Calculated properties

wurtzite ZnS, +3.6% shear strain between [1-100] and [11-20] | Stillinger-Weber (force field) | strain energy: 1.887 meV per atom | τ_shear: 0.881 GPa
CdHg₃S₃Se [R3m] | r2SCAN+rVV10 | mean density of states in a window of roughly ±0.2 eV centred on E_F: 0.412 states/eV per atom
Fe₇Ni₂ [P3̄1m] | DFT (LDA) | mean density of states in a window of roughly ±0.2 eV centred on E_F: 1.248 states/eV per atom | electron spin polarization in an energy window around E_F: -32.14 % | largest local spin magnetic moment μ_spin: 2.453 μ_B
Zr₂Pt₃ [I4/mmm] | SCAN+rVV10 (remark: doubtful: it includes the strain energy of another functional's geometry) | formation energy per atom: -1.28 eV atom⁻¹
Mn₃Ir₂PdNi₆ [Pmm2] | hybrid DFT (HSE06) (remark: doubtful) | V/N: 13.0 Å³/atom
Ta₂Se [P4/nmm], -2% biaxial strain in the (001) plane | r2SCAN+D3(BJ) | V/N: 18.3 Å³/atom [expt.: unstrained Ta2Se (P4/nmm): volume = 18.67 Å³/atom (diffraction)]
KReBr₆ [R3̄], -3% biaxial strain in the (0001) plane, other dimensions held | DFT (LDA) | mean density of states in a window of roughly ±0.2 eV centred on E_F: 0.567 states/eV per atom | electron spin polarization in an energy window around E_F: 93.61 % | largest local spin magnetic moment μ_spin: 1.423 μ_B
Au₄Ag₂Cd₃ [C2/m], -0.8% biaxial strain in the (010) plane | DFT (r2SCAN) | computed band gap E_g: 0.00 eV
LuVPO [Pmma] | BEEF-vdW | magnetic moment: 0.00 μ_B/atom
YInIr₂O₇ [Imma] | r2SCAN+rVV10 | mean density of states in a window of roughly ±0.4 eV centred on E_F: 0.421 states/eV per atom
BeSc₂SiN₄ [I4̄2m], on the lattice of BeAl2SiN4 | DFT (r2SCAN) | elastic stiffness c44: -63.20 GPa
Cs₂NaCrI₆ [P3̄m1] | DFT (r2SCAN) | formation energy per atom: -1.42 eV atom⁻¹
Rb₂ZnSnTe₄ [I4̄2m], -1.5% uniaxial strain along [001] | PBEsol+U | computed band gap E_g: 0.82 eV
B2 NiTi [Pm3̄m] | hybrid DFT (HSE06) | bulk modulus B_0: 175 GPa [expt.: bulk modulus = 140 GPa (B2)]
Ti₂PtCuAl₂ [P6̄m2], -1.6% uniaxial strain along [1-100] | DFT-PBEsol | V/N: 14.6 Å³/atom
Pb₂SrCaTe₄ [P2/m] | DFT (r2SCAN) | computed band gap E_g: 1.90 eV